platinum (Pt) by DFT (PBE) → volume 15.6 Å³ per atom [experimental value: volume = 15.08 Å³/atom (diffraction)]
orthorhombic antimony sulfide bromide (SbSBr) [Pnma, #62], under biaxial strain of +2.25% in the (001) plane, other dimensions fixed by PET-OMAD-S+D3(BJ) (machine-learned potential) → energy relative to the unstrained cell 5.470 meV/atom, mean in-plane stress, positive in tension 1.504 GPa
NaLiI2O6 [Pc] by DFT (PBEsol) → volume 16.8 Å³ per atom
hexagonal BeCrN2 [P6_3/mmc, #194] by MACE-MPA-0 (machine-learned potential) → formation energy -0.48 eV per atom
orthorhombic W5Ge3Si7 [Fmm2, #42], under uniaxial strain of -1% in the [100] direction by DFT (PBE) → volume 14.1 Å³ per atom
As4Se3S3, 2D sheet, uniaxial Δa/a0 = +1%, with a the shortest lattice vector by DFT (PBE) (remark: doubtful) → electron affinity 3.68 eV
Pt2AgZn [P4/mmm] by PET-OMAD-S (machine-learned potential) → shear modulus (Hill average) 50.98 GPa, Young's modulus (Hill average) 139.6 GPa, elastic constant C11 272.9 GPa, elastic constant C12 106.1 GPa, elastic constant C13 160.8 GPa, elastic constant C33 202.7 GPa
SnGe [F-43m], at 6 GPa by PET-OMat-S (machine-learned potential) (remark: without LO-TO splitting) → highest zone-center phonon frequency 250 cm⁻¹
orthorhombic TiVO4 [Cmmm, #65] by DFT (r2SCAN) → density of states within about 0.2 eV of the Fermi level 0.432 states/eV per atom, spin polarisation near the Fermi level 100 %, largest spin moment on one atom 1.039 μB
cubic perovskite calcium manganese oxide, under an applied pressure of 7.5 GPa by PET-OMat-S (machine-learned potential) → volume 10.4 Å³ per atom
trigonal Mg2HgS2Se [P3m1, #156] by DFT (PBEsol) → lowest optical phonon at the zone centre (negative if imaginary) 31.47 cm⁻¹
orthorhombic silicon(IV) oxide (SiO2) [Pna2_1, #33], +3% equibiaxial strain in (001) by SCAN (remark: doubtful) → hole mass (harmonic mean over directions) 1.764 m_e
monoclinic Ta2Mo2SeTe7 [Pm, #6] by r2SCAN+rVV10 → mean distance from the Ta site to its 8 nearest neighbours 2.857 Å
orthorhombic NaMnHfF7 [Cmcm, #63] by PBE+U → lattice constant a 6.750 Å, lattice constant b 10.68 Å, lattice constant c 8.217 Å
NbOCl3 [P-421m], +2.4% uniaxial strain along [100] by r2SCAN+D3(BJ) → energy relative to the unstrained cell 0.281 meV/atom, uniaxial stress, positive in tension 0.268 GPa
monoclinic NaTi2V3O8 [Cm, #8] by PBE+U → largest spin moment on one atom 2.500 μB